Calculated properties

[PBEsol] tetragonal Hf2TaC3 (I4/mmm, #139): volume = 11.8 Å³/atom
[AM05] AgI (Fm-3m): volume = 27.2 Å³/atom; vs experiment: AgI (P6mm): volume = 34.45 Å³/atom (diffraction)
[LDA] hexagonal BN (P-6m2, #187): volume = 8.5 Å³/atom; vs experiment: BN (F-43m): volume = 5.91 Å³/atom (diffraction)
[SevenNet-l3i5+D3(BJ) (machine-learned potential)] InAlN2 (P3m1): volume = 13.0 Å³/atom
[r²SCAN] orthorhombic Sc2TaNbO8 (C222, #21): volume = 13.2 Å³/atom
[PBE] monoclinic Sb2SeTe2 (Pm, #6): volume = 32.6 Å³/atom; vs experiment: Sb2SeTe2 (R-3m): volume = 30.32 Å³/atom (302 K, diffraction)
[PET-OMat-S (machine-learned potential)] trigonal Pb3S2Se (P-3m1, #164): volume = 28.0 Å³/atom
[MACE-MPA-0+D3(BJ) (machine-learned potential)] monoclinic CuInSSe (Cc, #9): volume = 22.7 Å³/atom
[PBE] rhombohedral Si2CGe (R3m, #160): volume = 16.2 Å³/atom
[PBE] triclinic Ga4TeS3Se2 (P1, #1): volume = 25.5 Å³/atom
[LAK] tetragonal Sr2SeS (P4/mmm, #123): volume = 29.9 Å³/atom
[Stillinger-Weber (force field)] rhombohedral CdHgZn3S5 (R3m, #160): volume = 21.7 Å³/atom
[PBEsol] orthorhombic AlB3N4 (Amm2, #38): volume = 7.0 Å³/atom
[PBEsol] tetragonal SnSiO4 (P-421m, #113): volume = 9.9 Å³/atom
[MACE-MPA-0 (machine-learned potential)] Ga2ScAlO6 (P1): volume = 11.2 Å³/atom
[PBE] cubic La3YAl4O12 (Im-3m, #229): volume = 10.9 Å³/atom
[PET-OMat-S+D3(BJ) (machine-learned potential)] monoclinic ZrSnS2Se2 (Pm, #6): volume = 23.9 Å³/atom
[r²SCAN] trigonal BeZn2S2Se (P3m1, #156): volume = 18.9 Å³/atom
[PBE] rhombohedral CdTl2In2As4Se (R3m, #160): volume = 30.7 Å³/atom
[PBE] tetragonal GaAl2As3 (I-4m2, #119): volume = 23.7 Å³/atom
[GFN1-xTB (tight binding)] monoclinic GaAl4P5 (Cm, #8): volume = 21.7 Å³/atom
[WC] alpha-quartz SiO2 (P3221): volume = 12.0 Å³/atom; vs experiment: volume = 12.56 Å³/atom (diffraction)
[PET-OMat-S+D3(BJ) (machine-learned potential)] Sb2Se3 (Pnma): volume = 26.4 Å³/atom; vs experiment: volume = 27.09 Å³/atom (diffraction)
[PBEsol] W2Ta2SeSTe6 (Pm): volume = 24.0 Å³/atom
[PBE] SrCaGe (Pnma): volume = 31.1 Å³/atom; vs experiment: volume = 30.77 Å³/atom (diffraction)
[PBEsol] orthorhombic Mg4ZnO5 (Immm, #71): volume = 9.4 Å³/atom
[SevenNet-l3i5+D3(BJ) (machine-learned potential)] wolframite-type InNbO4: volume = 12.4 Å³/atom; vs experiment: volume = 11.96 Å³/atom (diffraction)
[PBEsol] tetragonal MoNi (P4/mmm, #123): volume = 12.7 Å³/atom
[PW91] tetragonal LiAgCl2 (P4/mmm, #123): volume = 20.3 Å³/atom
[MEAM (force field)] L10 CoNi (P4/mmm, #123): volume = 11.0 Å³/atom
[PBE] monoclinic PdTe2 (C2/m, #12): volume = 25.3 Å³/atom; vs experiment: PdTe2 (P-3m1): volume = 23.90 Å³/atom (113 K, diffraction)
[rev-vdW-DF2] monoclinic TaWTi6C8 (P2/m, #10): volume = 10.3 Å³/atom